{"compound": "Sn3PbO8", "space_group": "Pm", "system": "-1% biaxial strain in the (001) plane", "method": "DFT (LDA)", "calculated bandgap energy [eV]": 0.50}
{"compound": "monoclinic Al8N2AsP3Sb2", "space_group": "C2", "method": "DFT (LDA)", "calculated bandgap energy [eV]": 0.80}
{"compound": "tetragonal Ca2NiCd3Ga4", "space_group": "P-4m2", "method": "r2SCAN+rVV10", "calculated bandgap energy [eV]": 0.00}
{"compound": "A15 Ta3Au", "system": "-2.4% [110] uniaxial strain", "experimental value": "unstrained Ta3Au (A15, Pm-3n): band gap = 0 eV (a metal, no gap)", "method": "DFT-PBEsol", "calculated bandgap energy [eV]": 0.00}
{"compound": "tetragonal VPdN2", "space_group": "I-42d", "method": "PBEsol+DMFT", "calculated bandgap energy [eV]": 0.00}
{"compound": "monoclinic Cu2ZnGeS2Te2", "space_group": "C2", "method": "HLE17", "calculated bandgap energy [eV]": 0.59}
{"compound": "Cd3Hg2S5", "space_group": "Imm2", "method": "B1WC", "calculated bandgap energy [eV]": 1.17}
{"compound": "rhombohedral CsTiS2", "space_group": "R3m", "method": "DFT-r2SCAN", "calculated bandgap energy [eV]": 0.00}
{"compound": "C4H9P7", "space_group": "P21/m", "system": "on the lattice of C4H9As7", "method": "MS0", "calculated bandgap energy [eV]": 0.00}
{"compound": "orpiment (diarsenic trisulfide)", "space_group": "P2_1/c", "system": "(010) plane strained biaxially by +2%, remaining dimensions unchanged", "experimental value": "unstrained As2S3 (monoclinic, P21/c): band gap = 2.5 eV", "method": "LMBJ", "calculated bandgap energy [eV]": 2.58}
{"compound": "orthorhombic GeSc2S2Te2", "space_group": "Pmm2", "method": "DFT-PBEsol", "calculated bandgap energy [eV]": 0.00}
{"compound": "TiMnO3-II", "system": "-2.4% equibiaxial strain in (0001)", "method": "optB86b-vdW+U", "calculated bandgap energy [eV]": 2.27}
{"compound": "monoclinic Ga2Si2Se7", "space_group": "C2/m", "method": "SCAN", "calculated bandgap energy [eV]": 0.27}
{"compound": "1T-platinum(IV) sulfide", "system": "+1% equibiaxial strain in (10-10)", "experimental value": "unstrained PtS2 (P-3m1): band gap = 0.95 eV", "method": "GFN1-xTB (tight binding)", "calculated bandgap energy [eV]": 0.19}
{"compound": "triclinic C9H8ClNO3", "space_group": "P-1", "method": "GW (G₀W₀@r2SCAN)", "calculated bandgap energy [eV]": 5.71}
{"compound": "Sb2SeS2", "system": "two-dimensional crystal, biaxially strained in plane by +1.5%", "method": "PBEsol+D3(BJ)", "calculated bandgap energy [eV]": 0.85}
{"compound": "monoclinic Cu8In2Sb", "space_group": "C2/m", "method": "SG4", "calculated bandgap energy [eV]": 0.00}
{"compound": "AgCdAsS4", "space_group": "I-4", "method": "DFT-HSE06", "calculated bandgap energy [eV]": 2.63}
{"compound": "PbHg3S2Se2", "space_group": "Pmm2", "system": "Amm2 order", "method": "M08-HX", "calculated bandgap energy [eV]": 3.15}
{"compound": "cubic inverse perovskite Ca3GeO", "experimental value": "Ca3GeO (Imma): optical gap = 0.8 eV (from a Tauc plot for a direct gap, at room temperature, by diffuse reflectance, on a pressed powder)", "method": "BLYP+D3", "remark": "doubtful: the gap is so narrow that the bands may be crossed or inverted", "calculated bandgap energy [eV]": 0.03}
{"compound": "tetragonal MgHf3N4", "space_group": "I4/mmm", "system": "+1.5% [001] uniaxial strain", "method": "DFT-r2SCAN", "calculated bandgap energy [eV]": 0.00}
{"compound": "tetragonal CoRuCuAl2", "space_group": "P4mm", "system": "under +5.4% shear between [001] and [100]", "method": "DFT (LDA)", "calculated bandgap energy [eV]": 0.00}
{"compound": "cubic MgPt2", "space_group": "Fd-3m", "method": "SCAN+rVV10", "calculated bandgap energy [eV]": 0.00}
{"compound": "CoNi2Sn3", "space_group": "P-3m1", "system": "on the lattice of CoNi2Al3", "method": "DFT-PBEsol", "calculated bandgap energy [eV]": 0.00}